rutile-type vanadium(II) fluoride by r2SCAN+U => maximum on-site magnetic moment 2.28 μB, magnetic polarization J 0.00 T, energy advantage of parallel spin alignment over the best alternative arrangement -4 meV per magnetic atom
GdTiO3 [Pnma, no. 62] by r2SCAN+U => maximum on-site magnetic moment 6.83 μB, magnetic polarization J 1.18 T, energy advantage of parallel spin alignment over the best alternative arrangement -25 meV per magnetic atom; vs observed: saturation moment per atom = 1.2 μB (single crystal, magnetometry)
NaV4O9 [Pc, no. 7] by r2SCAN+U (remark: the magnetic order is undecided) => maximum on-site magnetic moment 0.68 μB, magnetic polarization J 0.07 T
ScMnCo4Al2 [R-3m, no. 166] by r2SCAN meta-GGA (remark: the magnetic order is undecided) => maximum on-site magnetic moment 3.08 μB, magnetic polarization J 0.50 T, magnitude of the spin polarisation of the Fermi-level density of states 58 %, energy advantage of parallel spin alignment over the best alternative arrangement 0.0 meV per magnetic atom
MgMnVF6 [P4_2nm, no. 102] by r2SCAN+U => maximum on-site magnetic moment 4.25 μB, magnetic polarization J 0.21 T, energy advantage of parallel spin alignment over the best alternative arrangement -10 meV per magnetic atom
AgPt3O6 [Cmmm, no. 65] by r2SCAN meta-GGA (remark: the magnetic order is undecided) => maximum on-site magnetic moment 0.23 μB, magnetic polarization J 0.06 T, magnitude of the spin polarisation of the Fermi-level density of states 38 %, energy advantage of parallel spin alignment over the best alternative arrangement -1 meV per magnetic atom
LiNiAsO4 [P2/c, no. 13] by r2SCAN+U => maximum on-site magnetic moment 1.69 μB, magnetic polarization J 0.00 T, energy advantage of parallel spin alignment over the best alternative arrangement -6 meV per magnetic atom
Ta16B15 [Imm2] by r2SCAN meta-GGA (remark: the magnetic order is undecided) => maximum on-site magnetic moment 0.07 μB, magnetic polarization J 0.02 T, magnitude of the spin polarisation of the Fermi-level density of states 1 %
BiCu2O4 [P2/m, no. 10] by r2SCAN+U => maximum on-site magnetic moment 0.65 μB, magnetic polarization J 0.00 T, energy advantage of parallel spin alignment over the best alternative arrangement -48 meV per magnetic atom
La3MoO6 [R-3, no. 148] by r2SCAN+U (remark: the magnetic order is undecided) => maximum on-site magnetic moment 1.86 μB, magnetic polarization J 0.00 T, energy advantage of parallel spin alignment over the best alternative arrangement -1 meV per magnetic atom
CuSF [P-1, no. 2] by r2SCAN meta-GGA => maximum on-site magnetic moment 0.46 μB, magnetic polarization J 0.00 T, magnitude of the spin polarisation of the Fermi-level density of states 0.00 %
CsNiO2 [P6/mmm, no. 191] by r2SCAN+U => maximum on-site magnetic moment 0.84 μB, magnetic polarization J 0.00 T, energy advantage of parallel spin alignment over the best alternative arrangement -3 meV per magnetic atom
ZnSc9N10 [R3m] by r2SCAN meta-GGA (remark: the magnetic order is undecided) => maximum on-site magnetic moment 0.43 μB, magnetic polarization J 0.03 T, magnitude of the spin polarisation of the Fermi-level density of states 60 %
Mn2Fe3Al3 [C2/m, no. 12] by r2SCAN meta-GGA => maximum on-site magnetic moment 2.89 μB, magnetic polarization J 1.45 T, magnitude of the spin polarisation of the Fermi-level density of states 35 %, energy advantage of parallel spin alignment over the best alternative arrangement 47 meV per magnetic atom
Li2Ni3O5 [R-3m] by r2SCAN meta-GGA (remark: the magnetic order is undecided) => maximum on-site magnetic moment 1.29 μB, magnetic polarization J 0.55 T, magnitude of the spin polarisation of the Fermi-level density of states 100 %, energy advantage of parallel spin alignment over the best alternative arrangement 4 meV per magnetic atom
Li2Ti3O6 [Fddd, no. 70] by r2SCAN meta-GGA (remark: the magnetic order is undecided) => maximum on-site magnetic moment 0.41 μB, magnetic polarization J 0.20 T, magnitude of the spin polarisation of the Fermi-level density of states 39 %, energy advantage of parallel spin alignment over the best alternative arrangement 1 meV per magnetic atom
TiPtSb [F-43m, no. 216] by DFT-LDA => maximum on-site magnetic moment 0.66 μB, magnetic polarization J 0.17 T, magnitude of the spin polarisation of the Fermi-level density of states 65 %, energy advantage of parallel spin alignment over the best alternative arrangement 32 meV per magnetic atom
Na2CoF4 [Pbam, no. 55] by r2SCAN meta-GGA (remark: the magnetic order is undecided) => maximum on-site magnetic moment 2.59 μB, magnetic polarization J 0.00 T, energy advantage of parallel spin alignment over the best alternative arrangement 0.0 meV per magnetic atom
Co3RuSi4 [R3, no. 146] by r2SCAN meta-GGA => maximum on-site magnetic moment 0.67 μB, magnetic polarization J 0.00 T, magnitude of the spin polarisation of the Fermi-level density of states 0.00 %, energy advantage of parallel spin alignment over the best alternative arrangement -8.2 meV per magnetic atom
KFe2As2 [I4/mmm, no. 139] by r2SCAN meta-GGA => maximum on-site magnetic moment 2.94 μB, magnetic polarization J 0.00 T
VSbO3 [R-3, no. 148] by r2SCAN+rVV10 (remark: the magnetic order is undecided) => maximum on-site magnetic moment 1.42 μB, magnetic polarization J 0.00 T
ScMo(BO3)2 [R-3, no. 148] by r2SCAN+U => maximum on-site magnetic moment 1.84 μB, magnetic polarization J 0.00 T, energy advantage of parallel spin alignment over the best alternative arrangement -4 meV per magnetic atom
Ni6SiO8 [Fm-3m, no. 225] by HSE06 hybrid DFT => maximum on-site magnetic moment 1.68 μB, magnetic polarization J 0.00 T, energy advantage of parallel spin alignment over the best alternative arrangement -93 meV per magnetic atom
CuPd3O4 [Pnnm, no. 58] by r2SCAN+rVV10 => maximum on-site magnetic moment 0.58 μB, magnetic polarization J 0.00 T, energy advantage of parallel spin alignment over the best alternative arrangement -8 meV per magnetic atom
TaNbSi4P8 [Pm] by r2SCAN+D4 => maximum on-site magnetic moment 0.34 μB, magnetic polarization J 0.00 T, magnitude of the spin polarisation of the Fermi-level density of states 0.00 %, energy advantage of parallel spin alignment over the best alternative arrangement -22 meV per magnetic atom
MgNiO2 [I4_1/amd, no. 141] by r2SCAN+U => maximum on-site magnetic moment 1.66 μB, magnetic polarization J 0.00 T, energy advantage of parallel spin alignment over the best alternative arrangement -86 meV per magnetic atom
Sr7LaTa4Nb2V2O24 [C2] by r2SCAN meta-GGA => maximum on-site magnetic moment 1.83 μB, magnetic polarization J 0.00 T, magnitude of the spin polarisation of the Fermi-level density of states 0.00 %, energy advantage of parallel spin alignment over the best alternative arrangement -6 meV per magnetic atom
Mg30NiCrO32 [P4/mmm] by r2SCAN+U (remark: the magnetic order is undecided) => maximum on-site magnetic moment 3.17 μB, magnetic polarization J 0.12 T, energy advantage of parallel spin alignment over the best alternative arrangement 0.0 meV per magnetic atom
AgMn4O8 [Cm, no. 8] by r2SCAN meta-GGA => maximum on-site magnetic moment 3.08 μB, magnetic polarization J 0.09 T, energy advantage of parallel spin alignment over the best alternative arrangement -20 meV per magnetic atom
Na6Cu3Ti2SnO12 [C2/m, no. 12] by r2SCANh (remark: the magnetic order is undecided) => maximum on-site magnetic moment 0.71 μB, magnetic polarization J 0.00 T
TlV2O5 [P2_1/c, no. 14] by r2SCAN+U (remark: the magnetic order is undecided) => maximum on-site magnetic moment 0.67 μB, magnetic polarization J 0.09 T, energy advantage of parallel spin alignment over the best alternative arrangement 0.0 meV per magnetic atom
Fe4CoAlSi4 [R3m] by DFT (PBEsol) (remark: the magnetic order is undecided) => maximum on-site magnetic moment 0.07 μB, magnetic polarization J 0.02 T, magnitude of the spin polarisation of the Fermi-level density of states 29 %, energy advantage of parallel spin alignment over the best alternative arrangement 0.0 meV per magnetic atom